DFT results

* BiNbO4 (bismuth niobate) (space group #15), ε_biax = +0.75% in the (010) plane: HSE06 hybrid DFT lattice constant a 7.194 Å, lattice constant b 11.16 Å, lattice constant c 5.120 Å, density 7.682 g/cm³, mean distance to the nearest neighbour 1.970 Å, shortest distance from O to its first shell of neighbours 1.867 Å [experiment: unstrained BiNbO4 (phase not stated): density 7.297 g/cm³ (from XRD lattice parameters)]
* Mo6Co7 mu phase: r2SCAN meta-GGA lattice constant a 4.756 Å, lattice constant c 25.56 Å, density 9.834 g/cm³, mean distance to the nearest neighbour 2.469 Å, shortest distance from Co to its first shell of neighbours 2.357 Å, longest distance from Co to its first shell of neighbours 2.845 Å [experiment: a = 4.762, c = 25.617 Å (rhombohedral, X-ray diffraction)]
* Hg2PoTe (space group #123), +3% uniaxial deformation along [110]: r2SCAN meta-GGA lattice constant a 4.418 Å, lattice constant c 6.114 Å, density 10.27 g/cm³, mean distance to the nearest neighbour 3.057 Å, shortest distance from Po to its first shell of neighbours 3.057 Å, longest distance from Po to its first shell of neighbours 3.184 Å
* InAu2Sb (space group #11): r2SCAN meta-GGA lattice constant a 6.151 Å, lattice constant b 3.833 Å, lattice constant c 7.779 Å, density 11.90 g/cm³, mean distance to the nearest neighbour 2.808 Å, β of the conventional cell 106.3 °
* NbIrCo2 (space group Amm2): r2SCAN meta-GGA lattice constant a 4.227 Å, lattice constant b 5.345 Å, lattice constant c 9.166 Å, density 12.93 g/cm³, mean distance to the nearest neighbour 2.554 Å
* Pd6Ni2AgSn3 (space group #12): r2SCAN meta-GGA lattice constant a 9.646 Å, lattice constant b 5.667 Å, lattice constant c 6.847 Å, density 10.83 g/cm³, mean distance to the nearest neighbour 2.750 Å, β of the conventional cell 91.32 °
* CaSn2Te3 (space group P-3m1), +1% biaxial strain in the (0001) plane: HSE06 hybrid DFT lattice constant a 4.558 Å, lattice constant c 11.00 Å, density 5.541 g/cm³, mean distance to the nearest neighbour 3.202 Å, shortest distance from Sn to its first shell of neighbours 3.193 Å, longest distance from Sn to its first shell of neighbours 3.218 Å
* Ti3Co5Al4 (space group #25), ε_biax = +3% in the (010) plane: DFT (PBEsol) lattice constant a 2.945 Å, lattice constant b 3.974 Å, lattice constant c 13.47 Å, density 5.755 g/cm³, mean distance to the nearest neighbour 2.502 Å, shortest distance from Al to its first shell of neighbours 2.473 Å
* TaWMo2S8 (space group #8): r2SCAN+D3(BJ) lattice constant a 25.06 Å, lattice constant b 3.213 Å, lattice constant c 5.569 Å, density 6.176 g/cm³, mean distance to the nearest neighbour 2.411 Å, β of the conventional cell 102.8 °
* Ca4Bi2O (space group #139): HSE06 hybrid DFT lattice constant a 4.744 Å, lattice constant c 16.55 Å, density 5.297 g/cm³, mean distance to the nearest neighbour 2.717 Å, shortest distance from Bi to its first shell of neighbours 3.246 Å, longest distance from Bi to its first shell of neighbours 3.376 Å [experiment: a = 4.719 Å]
* C2H4FNS (space group #2), pressure: 1 GPa: HSE06+D3 lattice constant a 5.006 Å, lattice constant b 5.743 Å, density 1.617 g/cm³, mean distance to the nearest neighbour 1.187 Å, longest distance from H to its first shell of neighbours 1.093 Å
* MnFe14Co (space group #65), +0.5% uniaxial deformation along [100]: DFT (PBEsol) lattice constant a 5.603 Å, lattice constant b 7.874 Å, lattice constant c 7.867 Å, density 8.571 g/cm³, mean distance to the nearest neighbour 2.410 Å, shortest distance from Mn to its first shell of neighbours 2.404 Å
* MnFe2Ni8 (space group #12), +3.6% uniaxial deformation along [100]: DFT (PBEsol) lattice constant a 13.05 Å, lattice constant b 3.426 Å, lattice constant c 5.548 Å, density 8.848 g/cm³, mean distance to the nearest neighbour 2.444 Å, shortest distance from Fe to its first shell of neighbours 2.430 Å
* HgGaBr4 (space group P-1), +1.5% biaxial strain in the (001) plane: HSE06+D3 lattice constant a 6.959 Å, lattice constant b 7.123 Å, lattice constant c 9.902 Å, density 4.716 g/cm³, mean distance to the nearest neighbour 2.383 Å, shortest distance from Br to its first shell of neighbours 2.310 Å
* Ga6Al2Se5S3 (space group #156), pressure: 2 GPa: HSE06+D3 lattice constant a 3.648 Å, lattice constant c 31.03 Å, density 4.474 g/cm³, mean distance to the nearest neighbour 2.387 Å, shortest distance from Al to its first shell of neighbours 2.319 Å, longest distance from Al to its first shell of neighbours 2.484 Å
* chalcopyrite copper aluminum sulfide (space group #122): HSE06 hybrid DFT lattice constant a 5.335 Å, lattice constant c 10.46 Å, density 3.448 g/cm³, mean distance to the nearest neighbour 2.278 Å, shortest distance from Cu to its first shell of neighbours 2.333 Å, longest distance from Cu to its first shell of neighbours 2.333 Å [experiment: a = 5.323 Å, density 3.47 g/cm³ (chalcopyrite)]
* Mo2NbSnS8 (space group #38): r2SCAN+D3(BJ) lattice constant a 12.15 Å, lattice constant b 6.776 Å, lattice constant c 11.48 Å, density 4.639 g/cm³, mean distance to the nearest neighbour 2.440 Å, shortest distance from Sn to its first shell of neighbours 2.554 Å
* HfGeSi2O8 (space group P3): r2SCAN meta-GGA lattice constant a 5.279 Å, lattice constant c 9.248 Å, density 3.239 g/cm³, mean distance to the nearest neighbour 1.650 Å, shortest distance from Hf to its first shell of neighbours 1.924 Å, longest distance from Hf to its first shell of neighbours 1.936 Å
* Ni2Cu (space group #164), ε_biax = +0.75% in the (0001) plane: DFT (PBEsol) lattice constant a 2.484 Å, lattice constant c 6.044 Å, density 9.305 g/cm³, mean distance to the nearest neighbour 2.451 Å, shortest distance from Ni to its first shell of neighbours 2.435 Å, longest distance from Ni to its first shell of neighbours 2.492 Å
* Pb2SnS3 (space group #38), -0.5% uniaxial deformation along [001]: r2SCAN+rVV10 lattice constant a 12.58 Å, lattice constant b 4.113 Å, lattice constant c 11.63 Å, density 6.947 g/cm³, mean distance to the nearest neighbour 2.650 Å, shortest distance from Sn to its first shell of neighbours 2.530 Å
* α-boron (space group #166), +1.6% uniaxial deformation along [11-20]: HSE06 hybrid DFT lattice constant a 4.882 Å, lattice constant c 12.49 Å, density 2.482 g/cm³, mean distance to the nearest neighbour 1.719 Å, shortest distance from B to its first shell of neighbours 1.666 Å, longest distance from B to its first shell of neighbours 2.060 Å [experiment: unstrained B (R-3m): a = 4.918, c = 12.581 Å (diffraction); unstrained B (β, R-3m): density 2.34 g/cm³ (single crystal, 293 K)]
* CuAgGa4As2Te4 (space group C222), at 2 GPa: HSE06 hybrid DFT lattice constant a 5.859 Å, lattice constant b 18.23 Å, lattice constant c 5.859 Å, density 5.895 g/cm³, mean distance to the nearest neighbour 2.527 Å, shortest distance from Ga to its first shell of neighbours 2.467 Å
* C7H5NO5 (space group P-1), -1.5% biaxial strain in the (001) plane: HSE06+D3 lattice constant a 5.001 Å, lattice constant b 8.681 Å, lattice constant c 9.379 Å, density 1.723 g/cm³, mean distance to the nearest neighbour 1.151 Å, shortest distance from H to its first shell of neighbours 0.987 Å [experiment: C7H5NO5 (P-1): a = 5.125, b = 8.776, c = 9.267 Å (single crystal, 120 K, single-crystal diffraction, on the paper's own axes)]
* Cr4Cu2CN (space group #25), +0.75% uniaxial deformation along [001]: DFT (PBEsol) (remark: doubtful) lattice constant a 2.706 Å, lattice constant b 3.863 Å, lattice constant c 7.799 Å, density 7.354 g/cm³, mean distance to the nearest neighbour 2.036 Å, shortest distance from C to its first shell of neighbours 1.875 Å